Formula	Symmetry	Case	Method	Remark	Result	lab value
hexagonal O<sub>2</sub>Si	No. 180	(0001) biaxial strain, ε = +2%	PW91	-	calculated lowest direct bandgap 5.824 eV	unstrained O2Si (P42/mnm): optical gap 8.75 eV (single crystal, 290 K, optical absorption threshold)
Ta4TeSe7	P3m1	-	r2SCAN meta-GGA	doubtful: it includes the strain energy of another functional's geometry	enthalpy of formation -0.84 eV per atom	-